First-principles data

formula & space group & case & theory & remark & result & expt. \\
\hline
InGa$_{3}$Al$_{2}$N$_{6}$ & P3m1 & -2.4% equibiaxial strain in (0001) & WC & - & calculated lowest direct band-gap energy E$_{dir}$ 0.799 eV & - \\
TiVO$_{4}$ & Cm & uniaxial strain ε = +3% along [010] & GGA-PBE & - & atomic volume 12.0 Å3/atom & - \\
CuAu-I-type PtMn & - & - & MACE-MPA-0 (machine-learned potential) & doubtful: it relaxed to a cell whose proportions differ from the given one's by over 8% & atomic volume 15.0 Å3/atom & volume = 13.79 Å³/atom (diffraction) \\
Hg$_{3}$BN$_{3}$ & P4/mmm & - & r²SCAN & - & DOS near E$_{F}$ (about ±0.2 eV) 0.175 states/eV per atom & - \\
Ag$_{5}$CuSn$_{2}$ & Pm & uniaxial strain ε = +1% along [100] & GGA-PBEsol & - & d$_{max}$ from Sn to its first coordination shell 3.001 angstrom; average transverse strain -0.360 % & - \\
4H-SiC & P6$_{3}$mc & external pressure of 15 GPa & DFT-LDA & - & one-third of the trace of the high-frequency dielectric tensor 6.990 & SiC (4-layer polytype, P63mc) at ambient pressure: electronic permittivity = 6.78 (along c, fit to measured refractive indices) \\
SrInCrO$_{4}$ & Pnma & - & PBE+U & - & a-axis length 7.679 angstrom; unit-cell parameter b 5.858 angstrom; c-axis length 10.12 angstrom & - \\
InAlO$_{3}$ & C2/m & - & GGA-PBE & doubtful & hole effective mass (harmonic mean over directions) 0.837 m0 & - \\
GaAlNP & Pmm2 & -0.5% equibiaxial strain in (001) & rSCAN & doubtful & DOS near E$_{F}$ (about ±0.2 eV) 0.021 states/eV per atom & - \\
Sn3S4Se2 & Cm & -2.25% biaxial strain in the (001) plane, other dimensions held & PBE+D3(BJ) & - & calculated electronic band gap 0.76 eV & - \\
NaH & Fm-3m & - & r²SCAN & - & atomic volume 13.8 Å3/atom & volume = 14.53 Å³/atom (diffraction) \\
WS$_{2}$ & - & 2D sheet, biaxial in-plane strain ε = -2% & Stillinger-Weber (force field) & without LO-TO splitting & highest Γ-point phonon frequency 486 cm-1 & - \\
Sn$_{3}$Se$_{5}$S & - & 2D sheet, biaxial in-plane strain ε = -1% & GGA-PBE & - & mean nearest-neighbour (NN) spacing 2.672 angstrom; distance between the outermost atomic planes 3.229 angstrom; minimum distance from Se to its nearest neighbors 2.715 angstrom; d$_{max}$ from Se to its first coordination shell 2.733 angstrom & - \\
Zn$_{2}$Pb & Fd-3m & - & DFT-LDA & - & atomic volume 18.8 Å3/atom & - \\
In$_{2}$Ga$_{5}$P$_{2}$Sb$_{5}$ & Cm & - & GGA-PBEsol & - & formation enthalpy -0.12 eV/atom & - \\
AgCu$_{7}$O$_{4}$ & P2/m & - & r²SCAN & - & hole effective mass (harmonic mean over directions) 0.809 m0 & - \\
Mg3CdTe4 & P-43m & - & GGA-PBEsol & - & ρ$_{calc}$ 4.318 g/cm^3; mean nearest-neighbour (NN) spacing 2.787 angstrom; a-axis length 6.444 angstrom; average distance from the Mg site to its 4 nearest neighbors 2.785 angstrom & - \\
CaFe$_{4}$Al$_{8}$ & Fmm2 & - & GGA-PBE & - & formation enthalpy -0.35 eV/atom & - \\
MgZn4O5 & R3m & +3% biaxial strain in the (0001) plane, other dimensions held & MACE-MPA-0 (machine-learned potential) & - & strain energy per atom 19.09 meV/atom; average in-plane stress (tensile positive) 7.649 GPa & - \\
Pb2NI & R-3m & - & GGA-PBE & - & atomic volume 26.3 Å3/atom & - \\
GaIn$_{3}$O$_{6}$ & R3 & - & PBE0 & - & calculated electronic band gap 3.65 eV & - \\
bcc Fe & - & - & RPBE & - & net magnetic moment μ 2.24 μ_B/atom & saturation moment per atom = 2.2 μB (bulk) \\
PtNiGeSi & Pm & -2.4% equibiaxial strain in (001) & GGA-PBE & - & d$_{max}$ from Pt to its first coordination shell 3.010 angstrom; out-of-plane strain normal to (001) 2.735 % & - \\
SrS & Fm-3m & at the lattice parameters of SrSe & rSCAN & without LO-TO splitting & highest Γ-point phonon frequency 141 cm-1 & unstrained SrS (Fm-3m): zone-centre TO phonon = 185 cm⁻¹ \\
Ga$_{2}$Al$_{4}$As$_{3}$Sb$_{3}$ & Cm & +1.5% equibiaxial strain in (100) & GGA-PBEsol & - & atomic volume 26.2 Å3/atom & - \\
K$_{2}$VOF$_{5}$ & C2/c & - & PBE+U & - & atomic volume 17.5 Å3/atom & - \\
CoNiSi4 & P4/mmm & -3% biaxial strain in the (001) plane & GGA-PBEsol & without LO-TO splitting & highest Γ-point phonon frequency 433 cm-1 & - \\
KHgCl3 & Pm-3m & - & optB88-vdW & - & softest optical mode frequency at q = 0 (negative if unstable) -34.07 cm-1 & - \\
YGa$_{4}$N$_{5}$ & C2/m & - & GGA-PBEsol & - & θ$_{D}$ from elastic constants 578.3 K & - \\
NbSiC$_{2}$ & R3m & - & PBE+SOC & - & DOS near E$_{F}$ (about ±0.2 eV) 0.467 states/eV per atom; mean magnitude of the group velocity on the Fermi surface 3.327 10⁵ m/s & - \\
layered α-LiAlO$_{2}$ & - & - & GGA-PBEsol & - & low-frequency dielectric constant 11.3 & - \\
Sr$_{4}$MoFe$_{3}$O$_{12}$ & P4/mmm & uniaxial strain ε = -1.5% along [100] & GGA-PBEsol & - & atomic volume 11.4 Å3/atom & - \\